GGA-PBEsol gives TiPdAu (Cmmm) (1 + 1 superlattice) an average DOS within approximately ±0.4 eV of the Fermi level of 0.539 states/eV per atom.
MS2 predicts that B19 TiAu martensite has an average DOS within approximately ±0.4 eV of the Fermi level of 0.782 states/eV per atom, a spin polarization near the Fermi level of 20.65 % and a max. atomic spin moment m_s of 0.912 μ_B. As measured, TiAu (Pmma) has an ordered moment of 0.15 μB (for Ti, at 2 K, by neutron diffraction, on a polycrystal).
r²SCAN predicts that YPtSiGe (C2/m) (2 + 2 superlattice) has an average DOS within approximately ±0.4 eV of the Fermi level of 0.293 states/eV per atom.
SOGGA gives CuNi (P-6m2) (3 + 3 superlattice) an average DOS within approximately ±0.4 eV of the Fermi level of 1.011 states/eV per atom, a spin polarization near the Fermi level of -50.75 % and a max. atomic spin moment m_s of 0.656 μ_B.
r²SCAN gives Co2Pt (Pnma) an average DOS within approximately ±0.4 eV of the Fermi level of 0.838 states/eV per atom, a spin polarization near the Fermi level of -73.20 % and a max. atomic spin moment m_s of 2.040 μ_B.
SCAN+rVV10 gives LaAuAlGa2 (Imm2) an average DOS within approximately ±0.4 eV of the Fermi level of 0.255 states/eV per atom.
GGA-PBEsol predicts that VCoIrSi3 (R3m) (1 + 1 superlattice) has an average DOS within approximately ±0.4 eV of the Fermi level of 0.596 states/eV per atom.
SOGGA predicts that La2AuZnSi2 (P-6m2) has an average DOS within approximately ±0.4 eV of the Fermi level of 0.695 states/eV per atom.
HSE03 predicts that Sr2Ag2Pd2ZnGe3 (P2) (2 + 2 superlattice) has an average DOS within approximately ±0.4 eV of the Fermi level of 0.388 states/eV per atom.
GGA-PBEsol gives SrIrRhB2 (F222) (1 + 1 superlattice) an average DOS within approximately ±0.4 eV of the Fermi level of 0.214 states/eV per atom.
LDA (VWN) gives W2Rh4CuNi (P4/mmm) (1 + 1 superlattice) an average DOS within approximately ±0.4 eV of the Fermi level of 0.721 states/eV per atom.
GGA-PBEsol gives AgRuRh2Co2 (Pm) (2 + 2 superlattice) an average DOS within approximately ±0.4 eV of the Fermi level of 1.308 states/eV per atom, a spin polarization near the Fermi level of -13.72 % and a max. atomic spin moment m_s of 1.700 μ_B.
WC gives AgSb (Pmma) an average DOS within approximately ±0.4 eV of the Fermi level of 0.383 states/eV per atom.
BLYP predicts that RhIn2 (Fm-3m) has an average DOS within approximately ±0.4 eV of the Fermi level of 0.503 states/eV per atom.
LDA (VWN) predicts that V10PtRh (Pmmm) (1 + 1 superlattice) has an average DOS within approximately ±0.4 eV of the Fermi level of 0.882 states/eV per atom.
r2SCAN+rVV10 predicts that VMoNi4 (Pmmm) (1 + 1 superlattice) has an average DOS within approximately ±0.4 eV of the Fermi level of 0.748 states/eV per atom.